Simulation summary

DD-RSH-CAM with spin-orbit coupling gives LiAlSeBr2 (space group #9) a theoretical band gap Eg of 6.0 eV. r2SCAN gives LuVO3 (space group Cc) a mean atomic volume of 11 Å^3/atom. r2SCAN predicts that YMgSn (space group #139) has a ΔEf of -0.7 eV atom⁻¹. r²SCAN+rVV10 predicts that NiVF6 (space group #148) has a ΔEf of -2.8 eV atom⁻¹. rev-vdW-DF2 gives AgCO3 (space group Ama2) a mean atomic volume of 15 Å^3/atom. PBE predicts that ErMg2 (space group #194) has a ΔEf of -0.1 eV atom⁻¹. When MgTe2 (Pa-3) is measured, the volume is 28.89 Å³/atom (diffraction). r²SCAN+rVV10 gives pyrite-type MgTe2 (space group #205) a mean atomic volume of 29 Å^3/atom. As measured, Na2O2 (P-62m) has a volume of 12.40 Å³/atom (diffraction). r2SCAN predicts that Na2O2 (space group #189) has a mean atomic volume of 12 Å^3/atom. r2SCAN gives LiGd2ZnAl2 (space group C2/m) a total magnetic moment per atom of 0.0 μB/atom. PBE+D3 gives BaCuO2 (space group #63) a mean atomic volume of 16 Å^3/atom. r2SCAN predicts that Na6PdI8 (space group Fm-3m) has a mass per unit volume of 4.00 g/cc and a cohesive energy per atom of 2.58 eV atom⁻¹. r²SCAN+U gives FeZrCl6 (space group #163) (remark: the magnetic order is undecided) a total magnetic moment per atom of 0.0 μB/atom.